First-principles data

r2SCAN+D4 predicts that a rhombohedral Y2Cu2O2(OH)SeS(0001) slab (R-3m, no. 166) has a work function of 1.35 eV. r2SCAN meta-GGA gives a MgAgAs-type LuPtSb(100) slab a work function of 3.83 eV. r2SCAN meta-GGA gives a β-W-type Nb3In(211) slab a work function of 4.01 eV. DFT (PBEsol) predicts that an orthorhombic RuSi(010) slab (Pnma, no. 62) has a work function of 4.64 eV. r2SCAN+rVV10 gives a trigonal La2YO3(10-12) slab (P-3m1, no. 164) a work function of 2.67 eV. r2SCAN meta-GGA gives a rhombohedral Sc2HfTaOs4(11-20) slab (R-3m, no. 166) a work function of 4.43 eV. r2SCAN meta-GGA predicts that a monoclinic Sc5O7(20-3) slab (C2/m, no. 12) has a work function of 3.39 eV. r2SCAN meta-GGA gives a hexagonal NaY2Se3(0001) slab (P63/mmc, no. 194) a work function of 1.26 eV. r2SCAN meta-GGA gives a hexagonal Zr3Ta2Si3C(11-20) slab (P63/mcm, no. 193) a work function of 4.41 eV. r2SCAN meta-GGA gives a tetragonal BaRu2P2(001) slab (I4/mmm, no. 139) a work function of 1.50 eV. DFT (PBEsol) predicts that a monoclinic Y2AlSi(10-1) slab (P21/m, no. 11) has a work function of 2.78 eV. r2SCAN meta-GGA gives a trigonal Ti2Fe3Zn(11-22) slab (P-3m1, no. 164) a work function of 3.64 eV. r2SCAN meta-GGA predicts that an orthorhombic TaIrB3(151) slab (Cmcm, no. 63) has a work function of 4.72 eV. DFT (PBEsol) gives a trigonal Li2Sc6Sb3Se6(0001) slab (P-31m, no. 162) a work function of 3.82 eV. r2SCAN meta-GGA predicts that a monoclinic CsZr10O4N8(001) slab (P2/m, no. 10) has a work function of 1.83 eV. r2SCAN meta-GGA predicts that a tetragonal TiTaBi(001) slab (P4/nmm, no. 129) has a work function of 4.17 eV. In the lab, Pt2Si (I4/mmm) shows a work function of 5.17 eV (photoemission in ultrahigh vacuum). r2SCAN meta-GGA gives the (112) surface of Pt2Si (I4/mmm) a work function of 5.25 eV. r2SCAN meta-GGA predicts that a rhombohedral Sm2BiSb(10-14) slab (R-3m, no. 166) has a work function of 4.00 eV. r2SCAN meta-GGA gives a hexagonal Hf3GaC2(10-10) slab (P63/mmc, no. 194) a work function of 3.64 eV. r2SCAN meta-GGA predicts that the (30-1) surface of Zr5Ge2 (C2/c) has a work function of 3.60 eV. r2SCAN+rVV10 gives a hexagonal Sc3Zr2Bi3(0001) slab (P63/mcm, no. 193) a work function of 3.17 eV. DFT (PBEsol) predicts that the (221) surface of L12 TiAl3 (Pm-3m) has a work function of 4.25 eV. DFT (PBEsol) predicts that a trigonal Ti3C(01-13) slab (P-3m1, no. 164) has a work function of 3.80 eV. r2SCAN meta-GGA gives a trigonal ThAl2Ge2(01-12) slab (P-3m1, no. 164) a work function of 3.81 eV. r2SCAN+rVV10 predicts that a monoclinic Nb3W2Si3C(130) slab (C2/m, no. 12) has a work function of 4.56 eV. r2SCAN meta-GGA predicts that a monoclinic KSc4S6(001) slab (P2/m, no. 10) has a work function of 1.19 eV. r2SCAN meta-GGA gives a triclinic Mn13Ge2(001) slab (P-1, no. 2) a work function of 3.92 eV. r2SCAN meta-GGA gives an orthorhombic ScGe2(101) slab (Cmcm, no. 63) a work function of 4.03 eV. r2SCAN meta-GGA predicts that the (401) surface of Mg5Ag4Ga2 (Pbam) has a work function of 3.99 eV. r2SCAN meta-GGA predicts that a rhombohedral NiAlSi(11-23) slab (R-3m, no. 166) (no spin) has a work function of 4.54 eV. r2SCAN meta-GGA predicts that the (10-10) surface of RePt2 (P63/mmc) has a work function of 5.23 eV. In experiments on NbSi2 (P6222), the work function is 4.2 eV. r2SCAN meta-GGA predicts that a hexagonal NbSi2(10-10) slab has a work function of 3.95 eV.